As measured, unstrained BaTiO3 (P4mm) has a highest zone-centre phonon of 519 cm⁻¹ (polycrystal, Raman). Calculations on tetragonal BaTiO3 in P4mm (+2.4% biaxial strain in the (100) plane) with rigid-ion Morse (force field) (remark: doubtful; without LO-TO splitting) yield a highest zone-center phonon frequency of 647 cm-1. When AlAs (zinc blende, F-43m) is measured, the highest zone-centre phonon is 363 cm⁻¹ (Raman). With PBE, we obtain for wurtzite AlAs in P63mc, No. 186 (remark: without LO-TO splitting) a highest zone-center phonon frequency of 349 cm-1. With PBE, we obtain for BiMg2 in P6/mmm, No. 191 (remark: without LO-TO splitting) a highest zone-center phonon frequency of 240 cm-1. Calculations on Y2MgTe4 in P-6m2, No. 187 (-1% equibiaxial strain in (0001)) with MACE-MPA-0 (machine-learned potential) (remark: without LO-TO splitting) yield a highest zone-center phonon frequency of 246 cm-1. As measured, InSb (F-43m) has a highest zone-centre phonon of 184.8 cm⁻¹. Calculations on wurtzite InSb with LDA (remark: without LO-TO splitting) yield a highest zone-center phonon frequency of 182 cm-1. Calculations on Pb3Si in R3m, No. 160 with LDA (remark: without LO-TO splitting) yield a highest zone-center phonon frequency of 284 cm-1. In the lab, CdTe (F-43m) shows a highest zone-centre phonon of 141 cm⁻¹ (Raman scattering). Calculations on wurtzite CdTe in P63mc with PBEsol (remark: without LO-TO splitting) yield a highest zone-center phonon frequency of 145 cm-1. Calculations on InB3P2Sb2 in R3m, No. 160 with SevenNet-0 (machine-learned potential) (remark: without LO-TO splitting) yield a highest zone-center phonon frequency of 691 cm-1. Calculations on ordered GaTe0.5Se0.5 in P-3m1, No. 164 (ε_biax = +3.6% in the (0001) plane, all other strains zero) with PET-OMAD-S+D3(BJ) (machine-learned potential) (remark: without LO-TO splitting) yield a highest zone-center phonon frequency of 279 cm-1. In the lab, unstrained HfO2 (P21/c) shows a highest zone-centre phonon of 773 cm⁻¹ (Raman scattering). Calculations on HfO2 in P42/mnm (on the lattice of TiO2) with PBEsol (remark: without LO-TO splitting) yield a highest zone-center phonon frequency of 1023 cm-1. With PBE, we obtain for CsLiCrO4 in F-43m (+1.5% biaxial strain in the (111) plane) (remark: without LO-TO splitting) a highest zone-center phonon frequency of 911 cm-1. Calculations on In3PSb2 in I-4m2, No. 119 with PET-MAD-S 1.6 (machine-learned potential) (remark: without LO-TO splitting) yield a highest zone-center phonon frequency of 275 cm-1.